Simulation summary

RPBE against the same mixture relaxed again gives NbNiB3 in Cmcm (compare: mixture) a RPBE reaction energy for formation from the competing phases of 29 meV per atom. r²SCAN predicts that orthorhombic Mn-Co-Ga compound MnCo2Ga4 in Immm has a total magnetic moment per atom of 0.00 μB per atom. r²SCAN predicts that a (111)-oriented surface of cubic Au-Ga compound AuGa2 in Fm-3m has a work function φ of 4.37 eV. HSE predicts that triclinic BC18O2F15 in P-1 has a computed Eg (direct) of 4.83 eV. r2SCAN+rVV10 predicts that trigonal ZnHfN2 (zinc hafnium nitride) in P3m1 has a mean atomic volume of 11.9 Å3/atom. the study of a defect (r2SCAN+rVV10, against HSE06's band edges) gives the S interstitial in monoclinic B2C18O4F12 in P21/c a mid-gap defect formation energy in the most favourable chemical-potential limit of 0.78 eV and a ΔEf of the interstitial (EF at mid-gap, μ of the pure element) of 0.78 eV. HSE gives monoclinic K16GeSi7Se8S16 in Cm a computed SOC-corrected band gap of 3.32 eV. r2SCAN+rVV10 predicts that cubic Ga8Sb7As in F-43m has a density of 5.57 g/cm³, a decomposition energy (negative if stable) of 14 meV per atom and a cohesive energy (E_coh) of 3.15 eV/atom. RPBE predicts that a (101)-oriented surface of monoclinic Hf3TiN2 (hafnium titanium nitride) in Pm (remark: on the Ti side of (101), with the saddle 1.07 eV below the gas) has a RPBE activation energy for N2 dissociation from the gas phase of 0.00 eV. r2SCAN+U+rVV10 gives Ni(ClO4)2 in R-3 an interlayer sliding barrier of 5.98 meV Å⁻². r2SCAN+U gives β-CrAsO4 (remark: the magnetic order is undecided) a total magnetic moment per atom of 0.50 μB per atom. r²SCAN gives monoclinic TiNb5C4 (titanium niobium carbide) in C2/m a heat of formation of -0.66 eV/atom. r2SCAN+rVV10 predicts that BaPdS2 in Cmcm has a mean atomic volume of 25.3 Å3/atom. r²SCAN predicts that tetragonal La5Si3 (lanthanum silicide) in I4/mcm has an elongation of the Wulff shape of 1, an equilibrium crystal shape (ECS) flatness of 1.177, a Wulff area fraction of the main facet family of 26 %, a Wulff-averaged surface energy of 0.89 J m⁻², a 5 nm particle formation energy of -0.482 eV/atom and a sphericity of the equilibrium crystal shape of 0.96. r²SCAN predicts that Y2CdIn in Fm-3m has a modulus of rigidity (G) of 33 GPa and a Young's modulus of elasticity of 85 GPa. r²SCAN predicts that the (401) surface of Cu2ZnIn2S5 in C2221 has a γ_surf of 0.55 J m⁻². r2SCAN+rVV10 predicts that orthorhombic Sr-Ni compound Sr4Ni in Cmcm (no spin) has a heat of formation of 0.04 eV/atom. r²SCAN predicts that Pr4CuS3 in I4/mmm has a density of 6.00 g/cm³, a decomposition energy (negative if stable) of 17 meV per atom and a Fermi-level density of states of 0.65 per eV per atom. r2SCAN+U predicts that tetragonal BaCu2V2O8 (barium copper vanadium oxide) in I-42d has a B0 of 66 GPa. a learned potential (on structures that it relaxed and DFT didn't) gives Mg3TiO2(BO3)2 in P21/m (ion: H, by: interstitial, directions: 1) a lowest barrier to long-range interstitial H migration from a machine-learned interatomic potential of 0.45 eV. r²SCAN gives a (20-25)-oriented surface of rhombohedral Ca2Pd3Ge (calcium palladium germanide) in R-3m a work function φ of 2.99 eV. r2SCAN+U+rVV10 gives orthorhombic CrOF in Pmmn an exfoliation energy of 26.66 meV Å⁻². r²SCAN predicts that triclinic PdAg18N6Se5O18 in P1 has a maximum local magnetic moment of 0.26 μ_B and a volume magnetization μ0M of 0.03 T. HSE gives Sr17Cu18HgP18 in P-3m1 a total magnetic moment per atom of 0.00 μB per atom. r2SCAN+rVV10 predicts that a neutral Ge monovacancy in tetragonal GeS2 in I-42d has a vacancy-induced Δμ_tot of 0.00 μ_B. r²SCAN predicts that a (101)-oriented surface of triclinic Hf14ZrTaO32 (hafnium zirconium tantalum oxide) in P1 has a γ_surf of 1.53 J m⁻². HSE gives monoclinic InLiTeSe in Cc a computed Eg (direct) of 2.26 eV and a computed SOC-corrected band gap of 2.10 eV. r2SCAN+rVV10 gives the (210) surface of KBaTa2O6 in Fm-3m a γ_surf of 1.81 J m⁻². r2SCAN+rVV10 gives RbLuZnSe3 in Cmcm a modulus of rigidity (G) of 20 GPa and a Young's modulus of elasticity of 49 GPa. Experimentally, SnNi2Sc (Fm-3m) has a volume of 15.10 Å³/atom (diffraction). r²SCAN predicts that Heusler SnNi2Sc has a mean atomic volume of 15.0 Å3/atom. r2SCAN+rVV10 predicts that rhombohedral Li-Au-Tl compound Li6AuTl in R-3m has a heat of formation of -0.29 eV/atom. r²SCAN gives the (21-31) surface of rhombohedral BaTiO3 in R3m a γ_surf of 1.21 J m⁻².